Calculated properties

Q: What does HSE06 give for MgLaAuGe$_{2}$ in I-4m2?
A: The E$_{form}$ is -0.69 eV per atom.

Task: estimate the HSE06 result for MgCu$_{2}$GeSe$_{4}$ in I-42m (-1.5% axial strain in the [001] direction).
Answer: volume 22.7 Å³/atom

Measurements on Cu3Sn (Pmmn) find a volume of 14.05 Å³/atom (diffraction).
Q: What does HSE06 give for ε-Cu$_{3}$Sn in Pmmn?
A: The volume is 14.4 Å³/atom.

Task: estimate the vdW-DF3-opt2 result for LaCu$_{2}$GeSi in I4mm.
Answer: DOS within ~0.2 eV of E$_{F}$ 0.283 states/eV per atom

Task: estimate the SOGGA result for Sr2CaGaN3 in P4/mmm (+1.8% shear strain between [110] and [001]).
Answer: lowest zone-center optical phonon frequency (negative if imaginary) 76.14 1/cm

Task: estimate the r²SCAN result for WPd$_{3}$ in I4/mmm.
Answer: volume 14.8 Å³/atom

Task: estimate the HSE06 result for RbNCO in R3m.
Answer: calculated smallest valence-to-conduction band gap at the same k-point 5.868 eV

Task: estimate the Stillinger-Weber (force field) result for ordered Hg$_{0.2}$Cd$_{0.8}$S$_{0.2}$Te$_{0.8}$ in R3m (remark: without LO-TO splitting).
Answer: ω$_{max}$(Γ) 331 1/cm

As measured, ZnTe (P63mc) has a band gap of 2.3 eV (nanostructure, micro-photoluminescence of single nanowires at room temperature).
Q: What does PBEsol give for wurtzite zinc telluride?
A: The calculated smallest valence-to-conduction band gap at the same k-point is 1.271 eV.

Q: What does r²SCAN give for Na$_{2}$NiBr$_{5}$ in I4mm (remark: doubtful: it relaxed to a cell whose proportions differ from the given one's by over 8%)?
A: The calculated band-gap energy is 0.54 eV.

Q: What does PBEsol give for SrSc2HfO6 in P-3m1?
A: The G$_{VRH}$ is 50.73 GPa, the E$_{VRH}$ is 137.0 GPa, the second-order elastic constant C$_{11}$ is 212.3 GPa, the second-order elastic constant C$_{12}$ is 110.4 GPa and the second-order elastic constant C$_{13}$ is 119.3 GPa.

Task: estimate the MACE-MPA-0 (machine-learned potential) result for Mg4HgTe5 in R3m (remark: without LO-TO splitting).
Answer: ω$_{max}$(Γ) 251 1/cm

Q: What does r²SCAN give for VWC in P31m?
A: The DOS within ~0.2 eV of E$_{F}$ is 0.507 states/eV per atom.

Q: What does r2SCANh give for ordered Cs$_{0.5}$Na$_{0.5}$YSe$_{2}$ in P-6m2?
A: The calculated smallest valence-to-conduction band gap at the same k-point is 3.502 eV.

Q: What does rVV10 give for hafnium triselenide in P2$_{1}$/m (sheared by +2.25% between the [100] and [010] axes)?
A: The total energy per atom referenced to zero strain is 1.029 meV per atom and the shearing stress is 0.587 GPa.

In the lab, unstrained FeSe2 (Pnnm) shows a volume of 16.52 Å³/atom (198 K, diffraction).
Q: What does PBEsol give for orthorhombic iron diselenide (biaxial ε$_{∥}$ = +1%, (010) plane)?
A: The volume is 16.2 Å³/atom.

Task: estimate the PBEsol result for ZrHfAlC in P-3m1.
Answer: bulk modulus K 138 GPa

Q: What does PET-OMAD-S (machine-learned potential) give for Y6AsPSe4 in C2/m?
A: The bulk modulus K is 89 GPa.

Task: estimate the HSE06 result for CaIr$_{2}$SiGe in I4mm.
Answer: bulk modulus K 143 GPa

Task: estimate the GAM result for ordered MgS$_{0.5}$Te$_{0.5}$ in P3m1.
Answer: volume 28.8 Å³/atom

Q: What does r2SCAN+rVV10 give for Hg$_{2}$Ge$_{2}$N$_{3}$As in C2?
A: The volume is 16.0 Å³/atom.

Task: estimate the PBEsol result for ScRhCu$_{2}$ in I4/mmm.
Answer: Θ$_{D}$ (elastic) 392.5 K

Q: What does WC give for AgAlGeSe$_{3}$S in P1 (remark: doubtful)?
A: The direction-averaged hole mass m$_{h}$ (harmonic mean) is 0.325 m_0.

Q: What does r²SCAN give for LaMnCoP$_{2}$ in I-4m2 (in the SrMnCoP$_{2}$ lattice)?
A: The calculated band-gap energy is 0.00 eV.